DFT results

Ca₃IrIn₃Ge₂ [P6̄2m, #189] by DFT-r2SCAN -> atomic volume 23 Å^3/atom
La₂Y₂Zn₃Ga [R3m, #160] by DFT-HSE06 -> atomic volume 25 Å^3/atom
Ag₄In [R3̄m, #166] by DFT-r2SCAN -> atomic volume 19 Å^3/atom
Fe5Co6Al [Immm] by EAM (force field) -> atomic volume 12 Å^3/atom
La8P4Se3 [C2/m] by DFT-PBEsol -> atomic volume 28 Å^3/atom
Ba₄Pb₂HfO₈ [I4/mmm, #139] by DFT-PBEsol -> atomic volume 19 Å^3/atom
RbCaF3 [P4/mbm] by DFT-r2SCAN -> atomic volume 18 Å^3/atom [observed: RbCaF3 (Pm-3m): volume = 17.56 Å³/atom (diffraction)]
ordered Cd₀.₅Zn₀.₅S₀.₂₅Te₀.₇₅ [Cm, #8] by DFT-PBEsol -> atomic volume 29 Å^3/atom
BaIrNiSi₂ [I4̄m2, #119] by r2SCAN+rVV10 -> atomic volume 20 Å^3/atom
Pb3Sn3S4Se2 [Cm] by DFT-PBEsol -> atomic volume 26 Å^3/atom
Sr₄As₃PF₄ [Cm, #8] by PET-MAD-S 1.6 (machine-learned potential) -> atomic volume 20 Å^3/atom
Sr₂HfSe₄ [P2₁/m, #11] by DFT-HSE06 -> atomic volume 31 Å^3/atom